Task: estimate the r2SCAN result for hexagonal Ti₂Ga (space group P6₃/mmc, hexagonal).
Answer: formation energy from the elements -0.46 eV/atom
In the lab, it shows a formation enthalpy of -117 kJ/mol (give or take 0.015, by high-temperature direct synthesis calorimetry).

Task: estimate the r2SCAN result for the sodalite-type tetracalcium trialuminate (111) surface (remark: may be polar).
Answer: surface energy σ 1.56 J/m2

Q: What does a constant relaxation time in r²SCAN with spin-orbit coupling give for tetragonal RbInTe₂ (space group I4/mcm, tetragonal) (temperature: 300, doping: 20)?
A: The Seebeck coefficient at 300 K and an electron concentration of 10²⁰ cm⁻³ in the constant relaxation time approximation is -76 μV K⁻¹ and the S (p-type, 10²⁰ cm⁻³, 300 K, constant τ) is 144 μV K⁻¹.

Q: What does r2SCAN give for Dy2SnSe (space group I41/amd)?
A: The bulk elastic modulus is 67 GPa.

Task: estimate the HSE06 result for PbSb4Te7 (space group P-3m1).
Answer: calculated E_g^dir 0.35 eV and calculated SOC-corrected band gap 0.15 eV

Q: What does r2SCAN give for the (114) surface of Mn3Al5 (space group I4/mmm)?
A: The E_ad (intact N₂, r2SCAN) is -0.34 eV.

Q: What does r2SCAN give for orthorhombic Sc₂HfN₃ (space group Immm, orthorhombic)?
A: The density ρ is 7.53 g/cm³, the decomposition energy (negative if stable) is -3 meV/atom, the atomisation energy per atom is 6.96 eV/atom and the Fermi-level density of states is 0.18 per eV per atom.

Task: estimate the r2SCAN result for tetragonal CeCoSb₂ (space group P4/nmm, tetragonal).
Answer: formation energy from the elements -0.69 eV/atom

Q: What does r2SCAN give for monoclinic Ca₁₁Al₁₄O₃₂ (space group C2, monoclinic)?
A: The density ρ is 2.56 g/cm³, the decomposition energy (negative if stable) is 14 meV/atom and the atomisation energy per atom is 6.18 eV/atom.

Q: What does r²SCAN+rVV10 give for hexagonal RbInTe (space group P6₃mc, hexagonal)?
A: The V/N is 40.3 Å3/atom.

Q: What does r²SCAN+rVV10 give for orthorhombic Cd₂SiO₄ (cadmium orthosilicate) (space group Fddd, orthorhombic)?
A: The formation energy from the elements is -2.12 eV/atom.

Task: estimate the r2SCAN result for orthorhombic Bi₂TiO₅ (space group Cmc2₁, orthorhombic).
Answer: single-particle level of the hole polaron measured from the VBM 1.20 eV and self-trapping energy E_ST of a hole 0.428 eV

Q: What does r²SCAN+U give for the (112̄0) facet of rhombohedral Mo₂O₃ (molybdenum(III) oxide) (space group R3̄c, rhombohedral) (on: anion)?
A: The energy of adsorption E_ad of H bound to an anion is -0.56 eV.

Q: What does HSE06 give for trigonal LaHfSbO₆ (space group P312, trigonal)?
A: The calculated bandgap energy is 5.26 eV.

Task: estimate the r2SCAN result for PtC8S4F12 (space group P21/c).
Answer: electronic part of the relative permittivity at the r²SCAN level 2.98

Q: What does r2SCAN give for tetragonal La₂GeS (space group I4₁/amd, tetragonal)?
A: The formation energy from the elements is -1.75 eV/atom.

Q: What does r²SCAN, against HSE06's band edges give for a Ge_As center in tetragonal MgAs₂ (space group I4₁22, tetragonal)?
A: The donor ionisation energy (E_C − E_D) is 1.11 eV, the ionisation energy of the defect's deepest level with respect to the closer band edge is 0.63 eV, the acceptor transition level relative to the valence band maximum is 0.63 eV, the defect capture barrier E_b (classical) is 0.19 eV and the acceptor-related photoluminescence band maximum ħω_max is 0.51 eV.

Task: estimate the the study of a defect (r²SCAN, against HSE06's band edges, with one trapped carrier's self-interaction removed) result for Na on La's site in tetragonal LaVO4 (space group I41/amd).
Answer: defect formation energy E_f (E_F at midgap, most favorable chemical potentials) 2.21 eV

Task: estimate the r2SCAN result for tetragonal Pd₈Pb (space group I4/mmm, tetragonal).
Answer: density ρ 12.43 g/cm³, decomposition energy (negative if stable) 5 meV/atom, atomisation energy per atom 4.09 eV/atom and Fermi-level density of states 1.13 per eV per atom

Q: What does derived from HSE06, and from the study of a defect (r²SCAN, against HSE06's band edges) give for Zr on Ta's site in Ca4Ta6O19 (space group I23)?
A: The depth of the dopant acceptor level from the nearest band edge is 1.14 eV.

Task: estimate the r²SCAN+rVV10 result for monoclinic SrP₃ (space group C2/m, monoclinic).
Answer: net magnetization 0.00 μ_B/atom

Task: estimate the r2SCAN result for Fe2Pt5 (space group C2/c).
Answer: formation energy from the elements -0.24 eV/atom

Q: What does r2SCAN give for the (30-32) surface of SmAuCd (space group P-62m)?
A: The surface energy σ is 1.07 J/m2.

Task: estimate the r2SCAN result for cubic Gd₃Sc₅O₁₂ (space group Ia3̄d, cubic).
Answer: V/N 13.3 Å3/atom

Q: What does r2SCAN give for the orthorhombic W₇Mo₅ (130) surface (space group Cmmm, orthorhombic)?
A: The surface energy σ is 3.31 J/m2.

Q: What does HSE06 with spin-orbit coupling where it matters, averaged at 300 K, over all directions give for orthorhombic TlTaS₃ (space group Pnma, orthorhombic)?
A: The HSE06 mean hole effective mass m_h* is 1.02 m₀.

Task: estimate the r2SCAN result for a neutral V_Fe center in orthorhombic Fe₅Pt₃ (space group Cmmm, orthorhombic) (Fe-rich growth conditions).
Answer: formation energy E_f 1.53 eV

Task: estimate the DD-r²SCANH with spin-orbit coupling result for tetragonal Cu₂GaAlS₄ (space group I4̄, tetragonal).
Answer: calculated bandgap energy 2.88 eV

Task: estimate the r2SCAN result for CeAgSn (space group P63mc).
Answer: density ρ 7.84 g/cm³, decomposition energy (negative if stable) -76 meV/atom, atomisation energy per atom 4.02 eV/atom and Fermi-level density of states 0.04 per eV per atom

Q: What does HSE06 give for Cu2ZnIn2S5 (space group Cm)?
A: The calculated E_g^dir is 1.20 eV and the calculated SOC-corrected band gap is 1.20 eV.

Task: estimate the r2SCAN result for the B19 NbPt (011) surface.
Answer: WF 4.53 eV

Task: estimate the r2SCAN result for a neutral N vacancy in Sc4GeN3 (space group P63/mmc) (N-rich).
Answer: formation energy E_f 4.77 eV